Calculated properties

Formula  Symmetry  Case  Functional  Remark  Result  observed
Zr16N15  Im-3m, cubic  -  r2SCAN meta-GGA  -  formation energy -1.89 eV/atom  -
FePtSi2  P21/m, monoclinic  -  r2SCAN meta-GGA  -  formation energy -0.49 eV/atom  -
LaMnSnO5  Pc, monoclinic  -  r2SCAN+U  -  volume 13.2 Å³/atom  -
Sc2(SeO3)3  P63/m  -  diffusion Monte Carlo on cohesion (with LDA's fixed nodes)  -  cohesive energy by diffusion Monte Carlo 4.83 eV per atom  -
Mn2GaSi  P4/mmm, tetragonal  -  r2SCAN meta-GGA  -  volume 13.0 Å³/atom  -
LaPtSb  F-43m, cubic  -  r2SCAN meta-GGA  -  largest coupling of a shear thickness vibration 1.4 %; largest transverse coefficient e31,f of a clamped film 0.37 C/m²; largest harvesting figure e31,f²/ε 0.7 GPa  -
InAlNbTe5  P-1, triclinic  -  r2SCAN+rVV10  -  volume 32.0 Å³/atom  -
TiTa2Fe2GeC3  P4/mmm  -  r2SCAN meta-GGA  -  density 10.17 g/cm³; cohesive energy 6.81 eV/atom; states at Fermi level 0.356 per eV per atom  -
(0001) MgAs2O6 surface  P-31m, trigonal  -  r2SCAN+rVV10  -  surface energy 1.26 J/m2  -
BaLa3As3S  P3m1  -  r2SCAN meta-GGA  -  formation energy -1.97 eV/atom  -
AgBi2Te4  R3, rhombohedral  -  r2SCAN+rVV10  -  volume 31.5 Å³/atom  -
Al3BO6  P-1, triclinic  -  r2SCAN meta-GGA  -  net magnetic moment 0.00 μB/atom  -
Ti8Fe16AlSi7  Fm-3m, cubic  -  r2SCAN meta-GGA  -  formation energy -0.49 eV/atom  -
Cu2RuO4  P-1, triclinic  -  r2SCAN meta-GGA  -  computed least direct gap 0.39 eV  -
Bi2PoTe2  R-3m  -  G0W0 from HSE06 with spin-orbit coupling  -  inversion energy by G0W0 (negative if inverted) -0.39 eV; margin of the class by G0W0 0.00 eV; lasting inversion energy by G0W0 0.00 eV  -
Au2ZrTiO5  P1, triclinic  -  r2SCAN+U  -  formation energy -2.35 eV/atom  -
LiNi  P-6m2, hexagonal  -  r2SCAN meta-GGA  -  density 4.96 g/cm³; cohesive energy 3.08 eV/atom; states at Fermi level 0.57 per eV per atom  -
NaFeS2  I-42d, tetragonal  -  UppASD on a fit to orders in HSE06  -  Néel temperature that the spin dynamics takes 1302 K; frequency of the highest magnons at 300 K 35.4 THz  -
beta-tellurium(VI) oxide  -  -  diffusion Monte Carlo on cohesion (with LDA's fixed nodes)  -  cohesive energy by diffusion Monte Carlo 3.26 eV per atom  -
VB2O4  P21, monoclinic  -  r2SCAN+U  -  volume 8.3 Å³/atom  -
Sc7Si3  I4/mcm, tetragonal  -  r2SCAN meta-GGA  -  largest atomic moment 0.32 μB; magnetisation 0.00 T; size of the spin polarisation at Fermi level 0.00 %; lead of parallel spins over the best other order -11 meV per magnetic atom  -
PrPtSi  P63/mmc, hexagonal  -  r2SCAN meta-GGA  4f moments left out  net magnetic moment 0.00 μB/atom  -
(3-1-21) Rb6Ba2CaI12 surface  R-3, rhombohedral  -  r2SCAN meta-GGA  -  surface energy 0.14 J/m2  -
Zn3Ti2N4  I4/mmm, tetragonal  -  r2SCAN meta-GGA  -  volume 10.4 Å³/atom  -
magnesium aluminium oxide (MgAl2O4)  R-3m, rhombohedral  (0001)-oriented surface  r2SCAN meta-GGA  -  surface energy 0.11 J/m2  MgAl2O4 (spinel, Fd-3m): mean surface energy = 1.8 J/m² (surface enthalpy, average over faces, derived indirectly, oxide melt solution calorimetry)
CrAu7Bi  C2/m, monoclinic  -  r2SCAN meta-GGA  -  density 15.58 g/cm³; energy above competing phases 21 meV/atom; cohesive energy 3.33 eV/atom; states at Fermi level 0.31 per eV per atom  -
Ba7Ru2Nb9O33  P2/m  -  a learned potential, on a structure that the potential relaxed and DFT didn't  -  volume by a learned potential, on a structure that it relaxed and DFT didn't 13.52 Å³ per atom; formation energy by a learned potential, on a structure that it relaxed and DFT didn't -2.895 eV per atom; energy above rivals by a learned potential, on a structure that it relaxed and DFT didn't 52 meV per atom  -
ZnTiSb2O6  P-1, triclinic  -  r2SCAN+rVV10  -  formation energy -2.06 eV/atom  -
α-calcium chromite  -  -  r2SCAN+U  -  bulk modulus 142 GPa  CaCr2O4 (Pnma): bulk modulus = 183 GPa (295 K, synchrotron X-ray diffraction to 16.2 GPa)
CsBaSi2NH6F22  P1, triclinic  -  HSE06 hybrid DFT  -  computed band gap 6.90 eV  -
Zr2AgB3  R3m, rhombohedral  -  r2SCAN meta-GGA  -  net magnetic moment 0.00 μB/atom  -
TiVMn3Sn  P3m1, trigonal  -  DFT (PBEsol)  -  formation energy -0.16 eV/atom  -